When Pb3C2Ge [P3m1] is calculated with DFT-LDA, the V/N is 21.5 Å³/atom.
Experiment gives LiI (Fm-3m) at ambient pressure a volume of 27.00 Å³/atom (diffraction). When LiI (lithium iodide) [Fm-3m] (at 3 GPa) is calculated with DFT-LDA, the V/N is 22.3 Å³/atom.
When Ga2InN3 [P6_3mc] (-1% biaxial strain in the (0001) plane) is calculated with GFN1-xTB (tight binding), the V/N is 14.1 Å³/atom.
Experimentally, CdSe (P63mc) has a volume of 28.05 Å³/atom (diffraction). We ran DFT-LDA on CdSe (cadmium selenide) [P3_221] and found that its V/N is 22.7 Å³/atom.
When ScYN2 [P4/mmm] (+0.8% uniaxial strain along [110]) is calculated with GGA-PBE, the V/N is 13.3 Å³/atom.
When KSn2Br5 [I4/mcm] is calculated with GGA-PBE, the V/N is 33.7 Å³/atom.
When 4H-germanium carbide [P6_3mc] (started as P63mc (form 2)) is calculated with PET-MAD-S 1.6+D3(BJ) (machine-learned potential), the V/N is 11.8 Å³/atom.
We ran LAK on Ge3C5 [P-43m] and found that its V/N is 10.6 Å³/atom.
In the lab, unstrained Sr3P2O8 (R-3m) shows a volume of 12.76 Å³/atom (diffraction). We ran DFT-LDA on palmierite-type Sr3P2O8 (+1.6% biaxial strain in the (0001) plane) and found that its V/N is 12.5 Å³/atom.
Measurements on Te (P3121) find a volume of 33.77 Å³/atom (diffraction). We ran GGA-PBEsol on tellurium-I and found that its V/N is 32.5 Å³/atom.
In experiments on ZnLi (Fd-3m), the volume is 15.14 Å³/atom (diffraction). We ran GGA-PBE on ZnLi [Fd-3m] and found that its V/N is 14.7 Å³/atom.
When LiAgSb2Br12 [R-3m] (at 5 GPa) is calculated with PET-MAD-S 1.6 (machine-learned potential), the V/N is 32.7 Å³/atom.